GGA-PBE run on Zr3SSe5 (P3m1) (remark: doubtful: it includes the strain energy of another functional's geometry) finished: E_f = -1.39 eV per atom
GGA-PBEsol run on TaGe2 (tantalum digermanide) (I4/mmm), on the lattice of MoGe2 finished: nearest-neighbor distance averaged over all atoms = 2.697 angstrom, ⟨d⟩ from the Ta site to its 10 NNs = 2.706 angstrom
LDA+SOC run on TaN (tantalum nitride) (P63/mmc), on the lattice of ZrN (remark: doubtful) finished: average vF = 5.048 10⁵ m/s
GGA-PBEsol run on sinoite (disilicon dinitride oxide), +3% biaxial strain in the (001) plane, other dimensions held (remark: without LO-TO splitting) finished: highest optical phonon frequency at Γ = 987 cm^-1
RPBE run on CaF2-type nickel disilicide finished: average volume per atom = 13.7 Å³/atom [lab value: volume 13.17 Å³/atom (diffraction)]
GGA-PBEsol run on InScN2 (P3m1), at 3 GPa finished: average volume per atom = 14.5 Å³/atom
r²SCAN+D3(BJ)+SOC run on BP (boron phosphide) (R-3m) finished: Voigt–Reuss–Hill shear modulus = 172.7 GPa, aggregate Young's modulus Y (VRH) = 387.7 GPa, C11 = 425.6 GPa, C12 = 61.96 GPa, C13 = 33.72 GPa [lab value: BP (F-43m): shear modulus 136 GPa, Young's modulus 324 GPa]
MACE-MPA-0 (machine-learned potential) run on La2ReO5 (P4/n) (remark: without LO-TO splitting) finished: highest optical phonon frequency at Γ = 704 cm^-1
GGA-PBE run on Li2CaTa2O7 (I4/mmm) (remark: doubtful: it includes the strain energy of another functional's geometry) finished: E_f = -2.86 eV per atom
LDA (VWN) run on 1T-titanium diselenide (P-3m1) finished: D(E) averaged from about 0.2 eV below to about 0.2 eV above EF = 0.329 states/eV per atom, average vF = 4.256 10⁵ m/s
GGA-PBEsol run on MgZn7Te8 (Pm), +1.6% uniaxial strain along [100] finished: computed electronic band gap = 1.21 eV
PET-OMat-S (machine-learned potential) run on BaCa3O4 (C2/m), -1.5% biaxial strain in the (010) plane finished: strain energy per atom = 3.882 meV/atom, average in-plane normal stress (+ tensile, − compressive) = -2.641 GPa
LDA run on CoPtCu6 (P-6m2) finished: net spin moment = 0.19 Bohr magnetons per atom
MACE-MPA-0 (machine-learned potential) run on InGaAs2 (Cm) finished: Voigt–Reuss–Hill shear modulus = 24.37 GPa, aggregate Young's modulus Y (VRH) = 63.76 GPa, Voigt-Reuss-Hill Poisson ratio ν_VRH = 0.308, HV (empirical estimate) = 3.680 GPa, longitudinal acoustic velocity (polycrystalline average) = 4.111 km/s, vt (polycrystal) = 2.165 km/s
LDA run on BiSbSe2Te, free-standing 2D crystal finished: valence band maximum below the vacuum level = 5.74 eV
LDA run on AlB7N8 (Fmm2), at 1 GPa finished: computed electronic band gap = 3.46 eV
GFN1-xTB (tight binding) run on Pt (Fm-3m) finished: C11 = 196.9 GPa, C12 = 189.0 GPa, C44 = -15.83 GPa [lab value: C11 347 GPa (fcc), C12 250.7 GPa (fcc, 298 K), C44 76.5 GPa (fcc)]
r²SCAN run on Hf2SnGeO8 (P2) finished: average volume per atom = 12.9 Å³/atom
optB88-vdW run on W2MoS3Se3 (Cm) finished: average volume per atom = 19.8 Å³/atom
GGA-PBE run on TiNb2Si6 (C222) finished: E_f = -0.56 eV per atom
GGA-PBEsol run on Hf3VO8 (C2/m), +1% uniaxial strain along [010] finished: cell length a = 9.421 angstrom, length of lattice vector b = 6.339 angstrom, c-axis lattice parameter = 4.744 angstrom, crystallographic density Dx = 8.375 g/cc, nearest-neighbor distance averaged over all atoms = 1.992 angstrom, minimum distance from Hf to its nearest neighbors = 2.043 angstrom
GGA-PBEsol run on ThGeO4 (I41/a), +1.5% biaxial strain in the (001) plane (remark: without LO-TO splitting) finished: highest optical phonon frequency at Γ = 733 cm^-1
r²SCAN run on Na4CuCoF8 (I4/mcm) finished: net spin moment = 0.00 Bohr magnetons per atom
r²SCAN run on Ba2AgSb (Fm-3m), +1% biaxial strain in the (110) plane finished: strain energy per atom = 1.218 meV/atom, average in-plane normal stress (+ tensile, − compressive) = 0.583 GPa